First-principles data

At the DFT-LDA level, WMo3STe7 (Pm, No. 6) (+4.5% shear strain between [010] and [001]) shows a theoretical band gap of 0.00 eV.
At the DFT (PBE) level, In2GaAlO6 (P-6m2) (-0.8% uniaxial strain along [0001]) shows a lowest optical phonon at the zone centre (negative if imaginary) of 86.15 cm⁻¹, a mean electronic relative permittivity of 4.274 and a long-wavelength refractive index (mean over directions) of 2.067.
At the DFT (PBEsol) level, alpha-Cd3TeO6 (-3% biaxial strain in the (010) plane) shows a hole mass (harmonic mean over directions) of 1.421 m_e, an energy relative to the unstrained cell of 14.93 meV/atom and a mean in-plane stress, positive in tension of -6.301 GPa.
At the LAK level, Hf5Al2C3 (R-3m) shows a density of states within about 0.2 eV of the Fermi level of 0.254 states/eV per atom.
At the SevenNet-0 (machine-learned potential) level, Li3VO4 (Pmn21, No. 31) (+1.6% uniaxial strain along [010]) shows an energy relative to the unstrained cell of 0.634 meV/atom and a uniaxial stress, positive in tension of 1.155 GPa.
At the DFT (PBE) level, orthorhombic FeS2 (+0.8% uniaxial strain along [001]) shows a longest distance from S to its first shell of neighbours of 2.263 Å and a mean transverse strain of -0.171 %.
At the DFT (PBEsol) level, Ti2Te3 (P-31c) shows a density of 6.665 g/cm³, a mean distance to the nearest neighbour of 2.740 Å, a lattice constant a of 6.637 Å, a lattice constant c of 12.50 Å and a mean distance from the Ti site to its first shell of neighbours of 2.795 Å.
When Cu2HgI4 (I-42m) is measured, the volume is 32.45 Å³/atom (diffraction). According to DFT-LDA, beta-Cu2HgI4 (I-42m, No. 121) has a volume of 30.3 Å³/atom.
At the r²SCAN+rVV10 level, PbSnO3 (Cmcm, No. 63) (on the lattice of PbGeO3) shows a shear modulus (Hill average) of 76.12 GPa, a Young's modulus (Hill average) of 206.8 GPa, a Poisson's ratio (Hill average) of 0.359, a longitudinal speed of sound in a polycrystal of 5.794 km/s and a transverse speed of sound in a polycrystal of 2.720 km/s.
Measurements on unstrained PbO (P4/nmm) find a smallest direct gap of 2.84 eV (300 K, optical absorption). According to rev-vdW-DF2, α-PbO (+2.25% biaxial strain in the (001) plane, other dimensions held) has a theoretical smallest direct gap of 2.011 eV.
At the RPBE+D3 level, ordered Sn0.5Si0.5C (P3m1, No. 156) (-2.25% biaxial strain in the (0001) plane) shows an energy relative to the unstrained cell of 17.87 meV/atom and a mean in-plane stress, positive in tension of -9.793 GPa.
At the PET-OMat-S (machine-learned potential) level, Li3Hf2Ir3B (R3m, No. 160) (remark: without LO-TO splitting) shows a highest zone-center phonon of 650 cm-1.
According to DFT (PBEsol), GaIn2 (P-3m1, No. 164) has a lowest optical phonon at the zone centre (negative if imaginary) of 22.11 cm⁻¹.
According to DFT (PBEsol), Ga3B3N5As (Cm, No. 8) has an electron effective mass of 0.40 m_e.
At the rev-vdW-DF2 level, Ge2Y2Te5 (P-3m1) (-1.5% biaxial strain in the (0001) plane) shows a volume of 30.3 Å³/atom.
According to DFT-LDA, AgSbBr4 (P3m1, No. 156) has a lowest optical phonon at the zone centre (negative if imaginary) of 28.39 cm⁻¹.